DFT results

TeSe3O12 in No. 3 was studied in DFT (r2SCAN), where its ε(0) equals 12.7.

Within HISS, TaInO2 in No. 166 is found to have a theoretical E_gap of 0.00 eV.

Within DFT (r2SCAN), In2Ga5P6Sb in R3m (on the lattice of In2Ga5As6Sb) (remark: without LO-TO splitting) is found to have a highest phonon wavenumber at q = 0 (without LO–TO splitting) of 338 cm-1.

Within DFT (PBEsol), Mg2Cd4SeTe5 in No. 156 is found to have a Hill shear modulus of 13.43 GPa, an E_VRH of 36.34 GPa, an elastic tensor component C11 of 63.06 GPa, an elastic tensor component C12 of 32.19 GPa and an elastic tensor component C13 of 28.43 GPa.

CaZnAl in No. 129 was studied in DFT (PBEsol) (remark: without LO-TO splitting), where its highest phonon wavenumber at q = 0 (without LO–TO splitting) equals 268 cm-1.

Within AM05, ZrCoNiSi2 in I-4m2 (+1% uniaxial strain along [001]) is found to have an atomic volume of 13.2 Å³ per atom.

AgMnO2 in No. 12 was studied in SCAN (remark: not the ground state), where its theoretical E_gap equals 0.39 eV. In experiments on AgMnO2 (C2/m), the band gap is 1.43 eV (powder, indirect optical transition).

Within LDA (VWN), BaMg3Te4 in No. 221 is found to have a theoretical E_gap of 0.00 eV.